DFT results

* PbBi, thin film exposing the (110) face, thickness ≈ 12 Å, indexed as {100} in the underlying cubic cell, Zn substituted for the outermost Pb: PBEsol (remark: doubtful) density of states within about 0.2 eV of the Fermi level 0.586 states/eV per atom
* AlIn5TeSe3S2, sheet: SevenNet-0 (machine-learned potential) (remark: doubtful: the cell and its end members may not have kept one structure) energy of mixing from In6TeSe3S2 and Al6TeSe3S2 as such sheets -1.468 meV/atom
* YScInN3 [No. 44], (010) slab, 9.5 Å thick film: HSE06 calculated smallest direct gap 2.594 eV
* Sr4Te3S [No. 221]: r2SCAN energy of formation -2.08 eV/atom
* Ge5Si [No. 146], As on the Si site (As_Si) (site 2 of 2), on 1 of 4 sublattice sites: PET-OMAD-S (machine-learned potential) substitution energy 0.39 eV
* HfO2 [Pca21], Cu substituting for Hf, 1 in 8: PBEsol net spin moment of the cell 1 μB, largest spin moment on one atom 0.311 μB
* InAs [Pa-3], Zn substituting for In, 1 in 16: PET-MAD-S 1.6+D3(BJ) (machine-learned potential) substitution energy 0.42 eV
* L12 Pt3Zn [Pm-3m], (111) surface, 8.9 Å film: optB88-vdW work function 5.33 eV
* Ta2NbSi6 [No. 21]: PET-OMat-S (machine-learned potential) volume 14.7 Å³/atom
* Rb2PdAgF6 [I4/mmm], neutral Rb vacancy, 30-atom cell, from the pure elements: PBEsol defect formation energy 3.75 eV
* YAlO3 (yttrium orthoaluminate) [No. 74]: r2SCAN energy of formation -3.68 eV/atom; vs measured: YAlO3 (perovskite, Pnma): formation enthalpy -1813.4 kJ/mol (298 K)
* ScGaYAlN4 [Pm]: PBEsol shear modulus (Hill average) 40.48 GPa, Young's modulus (Hill average) 111.3 GPa, highest zone-centre vibration of the computed cell 751.5 cm⁻¹, energy of mixing from ScGaAl2N4 and ScGaY2N4 in the Pm structure 10.84 meV/atom, Poisson's ratio (Hill average) 0.375, longitudinal speed of sound in a polycrystal 6.687 km/s
* Sn2SeTe [No. 166], Bi on the Sn site (Bi_Sn), on 1 of 14 sublattice sites: PBEsol calculated gap between filled and empty levels 0.000 eV
* Al2InB3Sb3As3 [No. 8]: WC (remark: doubtful: it includes the strain energy of another functional's geometry) energy of mixing from Al2InB3Sb6 and Al2InB3As6 in the Cm structure 78.35 meV/atom
* In4GaAlN6 [P3m1], neutral In vacancy (site 3 of 4), 36-atom cell: LDA (remark: doubtful: the moment doesn't fit the electron count, so bands are partly filled on this k-mesh) net spin moment of the cell 2.75 μB, largest spin moment on one atom 0.439 μB
* hcp cobalt, at a (0001) biaxial strain of -3%: revPBE density of states within about 0.4 eV of the Fermi level 1.006 states/eV per atom, spin polarisation near the Fermi level -53.10 %, largest spin moment on one atom 1.611 μB; vs measured: unstrained Co (P63/mmc): ordered moment 1.71 μB (powder, for Co)